First-principles data

orthorhombic zinc silicon diphosphide (ZnSiP$_{2}$) (No. 33)
functional: PBE0
calculated band gap E$_{g}$: 2.96 eV
experiment: ZnSiP2 (chalcopyrite, I-42d): band gap = 2.1 eV

tetragonal AgAl$_{6}$AuTi$_{8}$ (No. 139)
functional: DFT (r2SCAN)
average DOS within approximately ±0.4 eV of the Fermi level: 0.847 states/eV per atom

rhombohedral CKNO (No. 160)
functional: OFR2
electron band mass: 0.65 m_e

orthorhombic AgCuHgSe$_{4}$Sn (No. 40)
functional: hybrid DFT (HSE06)
remark: doubtful: it includes the strain energy of another functional's geometry
E$_{form}$: -0.29 eV atom⁻¹

Mo2VSe6 (C2/m)
functional: r2SCAN+rVV10
magnetization M: 0.09 μB per atom

cubic CuHfInPd (No. 216)
functional: DFT (r2SCAN)
E$_{form}$: -0.49 eV atom⁻¹

orthorhombic Pt$_{5}$Ta$_{3}$ (No. 65)
functional: PET-OMat-S (machine-learned potential)
compression modulus: 234 GPa

Fe3Sn (Pm-3n)
functional: LAK
average DOS within approximately ±0.2 eV of the Fermi level: 0.340 states/eV per atom
spin polarisation of the electronic states near the Fermi level: -43.76 %
largest local spin magnetic moment μ$_{spin}$: 2.921 μ_B
experiment: Fe3Sn (P63/mmc): ordered moment = 2.2 μB (for Fe, saturation magnetisation)

orthorhombic RhTa$_{5}$ (No. 65)
functional: DFT (PBEsol)
remark: without LO-TO splitting
maximum zone-center phonon frequency (no LO-TO splitting): 194 1/cm

orthorhombic LuSe$_{5}$ (No. 63)
functional: TM
calculated band gap E$_{g}$: 0.00 eV

rhombohedral NaO$_{2}$Ta (No. 160)
functional: hybrid DFT (HSE06)
calculated band gap E$_{g}$: 2.26 eV

rhombohedral FeO$_{6}$Sn$_{2}$Zn (No. 146)
functional: PET-OMat-S (machine-learned potential)
remark: without LO-TO splitting
maximum zone-center phonon frequency (no LO-TO splitting): 578 1/cm